{"compound": "monoclinic YWN₃", "space_group": "P2₁/m", "method": "PET-OMAD-S (machine-learned potential)", "volume [Å³ per atom]": 15.4}
{"compound": "tetragonal NaLiTe", "space_group": "P4₂/mmc", "method": "r2SCAN meta-GGA", "volume [Å³ per atom]": 28.0, "experimental value": "NaLiTe (Pnma): volume = 25.07 Å³/atom (diffraction)"}
{"compound": "orthorhombic Y₂Ni₂Cu", "space_group": "Immm", "method": "DFT (PBEsol)", "volume [Å³ per atom]": 17.3}
{"compound": "rhombohedral Hg₃CdSe₂Te₂", "space_group": "R3m", "method": "DFT (PBEsol)", "volume [Å³ per atom]": 31.5}
{"compound": "LuVO4", "space_group": "Cmcm", "method": "SevenNet-0+D3(BJ) (machine-learned potential)", "volume [Å³ per atom]": 14.3, "experimental value": "LuVO4 (I41/amd): volume = 12.80 Å³/atom (298 K, diffraction)"}
{"compound": "tetragonal Li₂CdSnSe₄", "space_group": "I-42m", "method": "MACE-MPA-0 (machine-learned potential)", "volume [Å³ per atom]": 27.0, "experimental value": "Li2CdSnSe4 (Pna21): volume = 25.80 Å³/atom (293 K, diffraction)"}
{"compound": "hexagonal Ti₃Co₂Ir₃", "space_group": "P-62m", "method": "r²SCAN+rVV10", "volume [Å³ per atom]": 13.5}
{"compound": "orthorhombic BaTiRhP₂", "space_group": "F222", "method": "r²SCAN+SOC", "volume [Å³ per atom]": 20.8}
{"compound": "cubic Hf₄Au₄InGa₃", "space_group": "P-43m", "system": "at 1 GPa", "method": "PET-OMAD-S (machine-learned potential)", "volume [Å³ per atom]": 20.1}
{"compound": "WRu3Si4", "space_group": "R3", "method": "optB88-vdW", "volume [Å³ per atom]": 13.8}
{"compound": "Ta2NbIr", "space_group": "Ama2", "method": "GAM", "volume [Å³ per atom]": 17.1}
{"compound": "tetragonal BaCaO₂", "space_group": "P4/mmm", "method": "rigid-ion Morse (force field)", "volume [Å³ per atom]": 17.5}
{"compound": "tetragonal ZrTi₃Ge₂", "space_group": "I4mm", "method": "PET-MAD-S 1.6 (machine-learned potential)", "volume [Å³ per atom]": 17.3}
{"compound": "B-tantalum pentoxide", "space_group": "C2/c", "method": "DFT (PBEsol)", "volume [Å³ per atom]": 12.0, "experimental value": "Ta2O5 (Pmmm): volume = 12.73 Å³/atom (diffraction)"}
{"compound": "tetragonal IrAgCu₂", "space_group": "P4/mmm", "method": "PET-OMat-S (machine-learned potential)", "volume [Å³ per atom]": 14.0}
{"compound": "B4 zinc oxide", "system": "-2% biaxial strain in the (10-10) plane", "method": "PBEsol+U", "volume [Å³ per atom]": 10.4, "experimental value": "unstrained ZnO (P63mc): volume = 11.80 Å³/atom (diffraction)"}
{"compound": "monoclinic ZnSi", "space_group": "P2₁/m", "method": "r²SCAN+D3(BJ)", "volume [Å³ per atom]": 17.5}
{"compound": "CaF2-type nickel disilicide", "method": "r2SCAN meta-GGA", "volume [Å³ per atom]": 13.0, "experimental value": "volume = 13.17 Å³/atom (diffraction)"}
{"compound": "hexagonal BaNiO₃ (barium nickelate)", "space_group": "P6₃mc", "system": "+3% uniaxial strain along [11-20]", "method": "r2SCAN meta-GGA", "remark": "doubtful", "volume [Å³ per atom]": 13.4, "experimental value": "unstrained BaNiO3 (P63mc): volume = 13.20 Å³/atom (diffraction)"}
{"compound": "rhombohedral SnSb₂Te₄", "space_group": "R-3m", "system": "-2.4% biaxial strain in the (0001) plane", "method": "rVV10", "volume [Å³ per atom]": 33.3, "experimental value": "unstrained SnSb2Te4 (R-3m): volume = 31.94 Å³/atom (diffraction)"}
{"compound": "tetragonal Ag₂SbAlTe₄", "space_group": "I-4", "method": "DFT (PBEsol)", "volume [Å³ per atom]": 32.8}
{"compound": "ZnNbCu4", "space_group": "F-43m", "method": "r²SCAN-L", "volume [Å³ per atom]": 13.2}
{"compound": "rhombohedral ZnAlSbSe", "space_group": "R3m", "method": "HSE06 hybrid DFT", "volume [Å³ per atom]": 26.4}
{"compound": "ReIr5", "space_group": "Cmmm", "system": "-1.5% biaxial strain in the (001) plane", "method": "r2SCAN meta-GGA", "volume [Å³ per atom]": 14.0}